Q: What does PBE0 give for triclinic NbBr5 [P-1]?
A: The computed least direct gap is 3.47 eV.

Task: estimate the revPBE result for β-CdTeO3.
Answer: computed least direct gap 2.74 eV

Task: estimate the revPBE+D3 result for LuCd4O(BO3)3 [Cm].
Answer: computed least direct gap 2.23 eV

Q: What does B3LYP give for rock-salt PbTe [Fm-3m] (at the r2SCAN+rVV10 geometry)?
A: The computed least direct gap is 1.60 eV.
When PbTe (Fm-3m) is measured, the smallest direct gap is 0.32 eV (rocksalt, 300 K, direct).

Q: What does HSE06 give for wurtzite CdSe?
A: The computed least direct gap is 1.52 eV.
Experimentally, it has a band gap of 1.74 eV (300 K).

Q: What does PBEsol give for monoclinic Na3AlF6 [P2_1/c]?
A: The computed least direct gap is 6.84 eV.

Q: What does SCAN give for anglesite (PbSO4) [Pnma]?
A: The computed least direct gap is 4.81 eV.

Task: estimate the B3LYP result for marcasite-type RuP2 [Pnnm].
Answer: computed least direct gap 2.12 eV

Q: What does PBE0 give for orthorhombic CrC6O6 [Pnma]?
A: The computed least direct gap is 5.76 eV.

Q: What does DD-RSH-CAM give for Pr2Te4O11 [C2/c] (on the r2SCAN structure) (remark: 4f levels left out)?
A: The computed least direct gap is 5.91 eV.

Q: What does r2SCAN+D4 give for cubic SrTiO3?
A: The computed least direct gap is 2.64 eV.
Experimentally, it has a smallest direct gap of 3.77 eV (cubic perovskite, single crystal, 300 K, spectroscopic ellipsometry).

Task: estimate the HSEsol result for antiferroelectric orthorhombic NaNbO3 [Pbcm].
Answer: computed least direct gap 3.81 eV
Measurements on it find a smallest direct gap of 4.45 eV (295 K, spectroscopic ellipsometry).